DFT results

CuMnSb (space group I-4m2), neutral manganese vacancy (VMn), 24-atom cell, from the pure elements by r2SCAN meta-GGA (remark: doubtful: it includes the strain energy of another functional's geometry) => formation energy E$_f$ -0.1 eV
Co$_2$Ni$_3$CuAl$_6$ (space group Pmm2) by r2SCAN meta-GGA => electronic density of states near the Fermi level (within about 0.4 eV) 0.408 states/eV per atom
PbSi3Sn4 (space group Cm) by vdW-DF-C09 => formation energy from the elements 0.2 eV per atom
ordered CdS$_{0.5}$Se$_{0.5}$ (space group P3m1), neutral sulfur vacancy (VS) (site 3 of 3), 36-atom cell by r2SCAN meta-GGA => average outward displacement of the defect's nearest neighbors -0.372 Å, maximum host-atom displacement Δr$_{max}$ 0.829 Å
hcp zinc by DFT (PBE) => volume 15 Å³/atom; vs experiment: volume 15.21 Å³/atom (diffraction)
La$_3$Al$_{11}$ (space group C2/m), yttrium at the lanthanum position (YLa) (site 2 of 2), 1 in 6 by PET-OMat-S (machine-learned potential) => ΔE$_{sub}$ 0.3 eV
NbW3Se8 (space group Pmm2), neutral Se vacancy (site 1 of 4), 24-atom cell, from the pure elements by rVV10 => formation energy E$_f$ 2.6 eV
Hf$_3$CN$_2$ (space group P2/m), sulfur at the nitrogen position (SN) (site 1 of 3), 1 in 8 by DFT (PBEsol) => electronic density of states near the Fermi level (within about 0.4 eV) 0.269 states/eV per atom
MgReN2 (space group P63/mmc), (11-20) surface, 4.3 Å film by r2SCAN meta-GGA => work function Φ 4.1 eV
ordered Zr$_{0.2}$Ti$_{0.8}$N (space group I4/mmm) by DFT-LDA (remark: without LO-TO splitting) => top zone-centre optical mode 669 1/cm
high-pressure cubic palladium(II) fluoride, (001)-oriented surface, 7.9 Å film by DFT (PBEsol) (remark: doubtful: the cells may differ in a second way, such as a distortion that only some of them made, so their differences needn't come from the stated change) => E$_{surf}$ -0.1 J m-2
chalcopyrite magnesium silicon phosphide by PET-OMat-S (machine-learned potential) => volume 21 Å³/atom; vs experiment: volume 20.65 Å³/atom (diffraction)
InB$_2$N$_3$ (space group P6$_3$/mcm), beryllium at the boron position (BeB), 1 in 12 by DFT-LDA (remark: doubtful) => net magnetic moment of the simulation cell (spin only) 0.329 μ_B, largest on-site spin moment 0.029 μ_B
paraguanajuatite (bismuth selenide), 2D form, 3 layers by PBE+D4 => cleavage energy E$_{cl}$ 0.4 J m-2
Ta4NbVC4 (space group C2/m), Zr substituting for Ta (site 1 of 2), 12.5% Zr by r2SCAN meta-GGA => electronic density of states near the Fermi level (within about 0.4 eV) 0.314 states/eV per atom
Ta2WC3 (space group P21/m) by DFT (PBE) => electronic density of states near the Fermi level (within about 0.4 eV) 0.381 states/eV per atom